Calculated properties

LDA run on Cs₂RbTaO₈ (I4̄2m, #121), F on the O site (7-fold site), 1 in 16 finished: max. atomic spin moment m_s = 0.194 μ_B
GGA-PBEsol run on BaCo2As2 (I4/mmm), (101) surface, 3.7 Å film (remark: doubtful) finished: max. atomic spin moment m_s = 0.792 μ_B
GGA-PBEsol run on MgMnS3 (R-3) finished: max. atomic spin moment m_s = 2.561 μ_B
GGA-PBE run on KFeTe2 (C2/c), under +3% of biaxial strain in the (010) plane finished: max. atomic spin moment m_s = 2.965 μ_B
r²SCAN run on half-Heusler TiCoSb, neutral Ti-on-Sb antisite, 24-atom cell finished: max. atomic spin moment m_s = 0.426 μ_B
GGA-PBEsol run on wurtzite AlN (P63mc), Mg substituting for Al, under -0.5% of biaxial strain in the (0001) plane, 1 in 18 finished: max. atomic spin moment m_s = 0.122 μ_B
HSE06 run on CdI2-type VTe₂ finished: max. atomic spin moment m_s = 1.813 μ_B
HSE06 run on WMo₃S₂Se₆ (Cm, #8), Bi on the Mo site (site 1 of 3), 1 in 6 finished: max. atomic spin moment m_s = 0.407 μ_B
LDA run on Y₆Sc₆In₃Si₂N₁₃ (P1, #1), far pair finished: max. atomic spin moment m_s = 0.000 μ_B
GGA-PBE run on Mn₂V₂O₇ (C2/m, #12) finished: max. atomic spin moment m_s = 4.123 μ_B [expt.: Mn2V2O7 (alpha, triclinic, P-1): ordered moment 5.19 μB (single crystal, for Mn, 4 K, single-crystal neutron diffraction refinement)]
GGA-PBEsol run on CuCrS₂ (R3m, #160), under +3% of biaxial strain in the (0001) plane finished: max. atomic spin moment m_s = 2.859 μ_B [expt.: unstrained CuCrS2 (R3m): ordered moment 2.37 μB (for Cr, by neutron diffraction)]
GGA-PBEsol run on In₂CS (R3m, #160), Ge on the In site (4-fold site), 1 in 14 finished: max. atomic spin moment m_s = 0.177 μ_B
LDA run on GeCrTe₃ (R3̄, #148), two-dimensional structure, 1 layer finished: max. atomic spin moment m_s = 2.843 μ_B, reciprocal of the direction-averaged inverse hole effective mass = 0.192 mₑ
HSE06 run on CuCrBr₄ (P2/m, #10), two-dimensional structure, 2 layers finished: max. atomic spin moment m_s = 2.992 μ_B
GGA-PBE run on In₄GaP₅ (Cm, #8), neutral vacant In site (site 2 of 4), 30-atom cell finished: max. atomic spin moment m_s = 0.133 μ_B
GGA-PBEsol run on (001) V₄GaS₈ surface (F4̄3m, #216), 4.8 Å film finished: max. atomic spin moment m_s = 0.704 μ_B
GGA-PBE run on K4Cl3Br (R-3m), neutral Cl vacancy (site 2 of 2), under +1% of biaxial strain in the (0001) plane ({111} on the underlying cubic axes), 32-atom cell finished: max. atomic spin moment m_s = 0.186 μ_B
HSE06 run on Si (C2/m, #12), neutral single vacancy (site 2 of 4), 48-atom cell finished: max. atomic spin moment m_s = 0.235 μ_B
GGA-PBE run on (112̄0) MnCdPI surface (P3m1, #156), 3.9 Å film finished: max. atomic spin moment m_s = 4.122 μ_B
GGA-PBE run on (110) L21 FeCo₂Ge surface, 6.1 Å film finished: max. atomic spin moment m_s = 2.910 μ_B
WC run on SrPbNiWO₆ (F4̄3m, #216) finished: max. atomic spin moment m_s = 1.595 μ_B
LDA run on Bi₂O₂Se (I4/mmm, #139), As on the Se site, 1 in 5 finished: max. atomic spin moment m_s = 0.515 μ_B
LDA run on (100) LiMnPO₄ surface (I4̄, #82), 12.1 Å film finished: max. atomic spin moment m_s = 4.560 μ_B
GGA-PBE run on (100) BaFe₂P₂O₈ surface (P1̄, #2), 4.0 Å film finished: max. atomic spin moment m_s = 3.481 μ_B